DFT results

Y2AuCd (space group Fm-3m, No. 225) by DFT (r2SCAN) (remark: without LO-TO splitting) => highest zone-center phonon frequency 148 cm⁻¹
In3SbAs2 (space group Imm2, No. 44) by SCAN => computed band gap 0.00 eV
HfZrS3Se (space group Cm, No. 8) by HLE17 => hole mass (harmonic mean over directions) 0.542 m_e
ThTeF2 (space group Pmmn, No. 59) by SCAN+rVV10 => onset of strong absorption (10 per μm) 1.964 eV, reflectance at 589 nm 28.75 %, refractive index at 589 nm 3.179, extinction coefficient at 589 nm 0.618, refractive index at 193 nm 1.703, extinction coefficient at 193 nm 1.768
C2H2N2S2 (space group Pbca), at 3 GPa by r2SCAN+D3(BJ) => volume 12.0 Å³ per atom [lab value: C2H2N2S2 (Pbca) at ambient pressure: volume 14.53 Å³/atom (296 K, diffraction)]
La2MnZnAs2S2 (space group P-4m2, No. 115), +1% equibiaxial strain in (100) by DFT (r2SCAN) => largest spin moment on one atom 4.047 μB
MgZnC (space group P4_2/mmc, No. 131) by DFT (LDA) => onset of strong absorption (10 per μm) 1.674 eV, reflectance at 589 nm 38.10 %, refractive index at 589 nm 3.966, extinction coefficient at 589 nm 0.984, refractive index at 193 nm 1.653, extinction coefficient at 193 nm 2.722
CaBiF6 (space group P-3, No. 147) by WC => computed band gap 0.00 eV
calcite-type FeBO3 (space group R-3c, No. 167), -2% strain applied along the [0001] axis by DFT-PBEsol => volume 8.7 Å³ per atom [lab value: unstrained FeBO3 (R-3c): volume 8.95 Å³/atom (diffraction)]
TaPdTe4 (space group Cm) by rev-vdW-DF2 => formation energy -0.28 eV per atom
NbPt2Ni (space group I4/mmm, No. 139) by DFT-PBEsol => elastic constant C13 208.1 GPa, elastic constant C33 401.4 GPa, elastic constant C44 140.2 GPa, Poisson's ratio (Hill average) 0.308, longitudinal speed of sound in a polycrystal 5.226 km/s, transverse speed of sound in a polycrystal 2.755 km/s
chrysene (C18H12) by GW (G0W0@r2SCAN) => computed smallest direct gap 4.242 eV [lab value: optical gap 3.3 eV (20 K, transmission EELS)]
Pb2HgSn3S6 (space group C2/m) by hybrid DFT (HSE06) => computed smallest direct gap 0.704 eV, median energy of the optical transitions 2.818 eV
C3H6N8 (space group P-1, No. 2) by HSE06+D3(BJ) => computed smallest direct gap 5.335 eV
ScP (space group Fm-3m), on the lattice of GaP by MACE-MPA-0 (machine-learned potential) => bulk modulus 153 GPa
NbMnPtAl (space group F-43m, No. 216) by r2SCAN+SOC => net magnetic moment 0.69 μB per atom